DFT results

At the PET-OMat-S (machine-learned potential) level, Ge$_{2}$HfN$_{4}$ (Cc) shows a Voigt–Reuss–Hill shear modulus of 89.94 GPa, a modulus of elasticity (Hill average) of 222.9 GPa, a ν$_{VRH}$ of 0.239, an isotropic aggregate V$_{P}$ of 5.922 km s⁻¹, a shear sound speed (polycrystalline) of 3.467 km s⁻¹ and a Debye temperature (elastic) of 499.4 K.

At the DFT (r2SCAN) level, tetrataenite (FeNi) (started as P4/mmm) (remark: doubtful: it includes the strain energy of another functional's geometry) shows a relative total energy (P4mm phase taken as zero) of -31.91 meV atom⁻¹.

At the DFT (PBE) level, ordered Sc$_{0.25}$In$_{0.25}$Al$_{0.5}$N (P3m1) (-2.25% biaxial strain in the (11-20) plane) (remark: without LO-TO splitting) shows a maximum zone-center phonon frequency (no LO-TO splitting) of 791 cm^-1.

According to CHGNet 0.3.0 (machine-learned potential), the cobalt palladium silicide Co$_{3}$PdSi$_{8}$ (Cmmm) (at 4 GPa) has a V/N of 13.2 Å^3/atom.

At the DFT (PBEsol) level, TiSiO$_{4}$ (I4$_{1}$md) (at 1.5 GPa) shows a calculated bandgap energy of 1.51 eV.

At the DFT (r2SCAN) level, Si2GeO6 (C222) (-2% biaxial strain in the (010) plane) shows a lattice parameter along the a axis of 5.017 Å, a cell length b of 9.244 Å, a c of 5.545 Å, a volumetric mass density of 2.903 g cm⁻³, a mean nearest-neighbor separation of 1.615 Å and a min. Si–1NN distance of 1.596 Å.

At the PET-MAD-S 1.6 (machine-learned potential) level, the iridium platinum silicide IrPtSi$_{2}$ (P2$_{1}$/m) shows a V/N of 14.7 Å^3/atom.

According to DFT (r2SCAN), GeAl (Cmmm) has a calculated bandgap energy of 0.00 eV.

At the DFT-LDA level, FeZr$_{2}$Se$_{2}$S$_{2}$ (Cm) (-1% biaxial strain in the (001) plane) shows a total magnetic moment per atom of 0.29 μB/atom.

Experimentally, NiZn (Pm-3m) has a volume of 12.30 Å³/atom (diffraction). At the DFT (PBEsol) level, beta-NiZn (Pm-3m) shows a V/N of 11.5 Å^3/atom.

As measured, SiC (6H, P63mc) has a band gap of 3.0 eV (indirect). According to DFT (r2SCAN), SiC (P3m1) has a calculated bandgap energy of 2.12 eV.

At the mBJ level, ordered In$_{0.5}$Al$_{0.5}$Sb (P$\bar{4}$m2) (+0.5% uniaxial strain along [100]) (remark: doubtful) shows a conduction-band effective mass of 0.08 m_0.

According to DFT (PBEsol), ordered ZnS$_{0.75}$Te$_{0.25}$ (P3m1) has a bulk elastic modulus of 68 GPa.

At the DFT-LDA level, Zr4Co7Ge6 (Im-3m) (-1.6% biaxial strain in the (001) plane) shows a DOS within ~0.4 eV of E$_{F}$ of 0.498 states/eV per atom.

As measured, RbF (Fm-3m) has a volume of 22.43 Å³/atom (diffraction). At the DFT-LDA level, rock-salt RbF (Fm-3m) shows a V/N of 20.4 Å^3/atom.

At the GLLB-SC level, ordered AlP$_{0.75}$As$_{0.25}$ (Amm2) shows a calculated direct band gap of 2.536 eV.

According to r²SCAN+D3(BJ), Sc$_{3}$GaCdZnO$_{8}$ (R3m) has a calculated bandgap energy of 3.33 eV.

At the PBEsol+D3(BJ) level, In$_{2}$CTe (R3m) (+1% biaxial strain in the (0001) plane) shows a DOS within ~0.2 eV of E$_{F}$ of 0.016 states/eV per atom.

At the PBE+D3(BJ) level, ordered ReMoS$_{3.5}$Se$_{0.5}$ (P3m1) shows a DOS within ~0.4 eV of E$_{F}$ of 0.455 states/eV per atom.

According to DFT-LDA, GeCoSi (F$\bar{4}$3m) has a formation enthalpy of -0.37 eV per atom.

According to DFT (PBEsol), SnSi4C5 (P3m1) (+0.75% biaxial strain in the (0001) plane) has a hole eff. mass (directional harmonic avg.) of 0.599 m_0, an E$_{strain}$ of 1.875 meV atom⁻¹ and an average in-plane stress (tensile positive) of 3.672 GPa.

At the DFT (PBEsol) level, AgCuCoSn (F-43m) (at 5 GPa) (remark: doubtful) shows a largest atomic spin magnetic moment of 0.002 μB.

When K2TeBr6 (P21/c) is measured, the optical gap is 2.17 eV (optical). According to PBE+D3(BJ), tetragonal K$_{2}$TeBr$_{6}$ has a calculated bandgap energy of 2.15 eV.

At the DFT (PBE) level, the magnesium titanium oxide MgTiO$_{3}$ (I4/mcm) (remark: doubtful) shows a hole eff. mass (directional harmonic avg.) of 0.656 m_0.

According to PBE+D3(BJ), ZrVS2Se2 (Pm) (+2% uniaxial strain along [001]) has a DOS within ~0.2 eV of E$_{F}$ of 0.473 states/eV per atom, a spin polarization P close to the Fermi level of 78.23 %, a largest atomic spin magnetic moment of 1.096 μB, an E$_{strain}$ of 2.557 meV atom⁻¹ and an applied uniaxial stress (σ > 0 for tension) of 2.125 GPa.

At the DFT (PBEsol) level, intermetallic TbCuIn (P$\bar{6}$2m) (-0.75% biaxial strain in the (0001) plane) shows a DOS within ~0.2 eV of E$_{F}$ of 2.846 states/eV per atom, a spin polarization P close to the Fermi level of -82.05 %, a largest atomic spin magnetic moment of 5.901 μB, an E$_{strain}$ of 0.724 meV atom⁻¹ and an average in-plane stress (tensile positive) of -0.741 GPa.

According to DFT (PBE), intermetallic Pt$_{2}$Bi (P4/nmm) has a volumetric mass density of 16.54 g cm⁻³, a mean nearest-neighbor separation of 2.830 Å, a lattice parameter along the a axis of 4.016 Å, a c of 7.460 Å and an average distance from the Bi site to its 9 nearest neighbors of 3.071 Å.

At the DFT (PBE) level, wurtzite CdS shows a wavenumber of the lowest-lying optical phonon at the Brillouin zone centre (negative if imaginary) of 41.13 cm^-1.

According to DFT-LDA, the rubidium chromium oxide Rb$_{2}$Cr$_{2}$O$_{7}$ (C2/c) has a calculated direct band gap of 2.665 eV.

According to SevenNet-l3i5 (machine-learned potential), Hg$_{4}$CI$_{4}$ (I4/mmm) has a formation enthalpy of 0.39 eV per atom.

According to DFT (PBEsol), the strontium bismuth copper sulfide SrBiCuS$_{3}$ (Cmcm) (remark: doubtful: it includes the strain energy of another functional's geometry) has a formation enthalpy of -0.94 eV per atom.

At the DFT (r2SCAN) level, alpha-quartz GeO$_{2}$ shows a relative total energy (P3221 phase taken as zero) of 0.00 meV atom⁻¹.